With r2SCAN, we obtain for HgTlInPbBr4 in Cm a mean electron mass of 0.36 m_e.
With r2SCAN, we obtain for Pb₃CdS₄ in Imm2 (remark: doubtful) a mean electron mass of 0.49 m_e.
Calculations on Sr₃Pb₅O₈ in Cm with rev-vdW-DF2 yield a mean electron mass of 0.33 m_e.
Calculations on Cs₂Cd₂SnTe₄ in C2/m with PBEsol (remark: doubtful) yield a mean electron mass of 0.32 m_e.
With HSE06, we obtain for Bi₂OSF₂ in Pmc2₁ (remark: doubtful) a mean electron mass of 0.62 m_e.
Calculations on CsNa₂H₃ in Immm with PBEsol yield a mean electron mass of 0.50 m_e.
Calculations on CsCuCdSe₂ in Cmme with vdW-DF2 yield a mean electron mass of 0.26 m_e.
With r2SCAN, we obtain for CuInS2 in Pnma a mean electron mass of 0.11 m_e. Experimentally, CuInS2 (I-42d) has an electron mass of 0.16 m_e.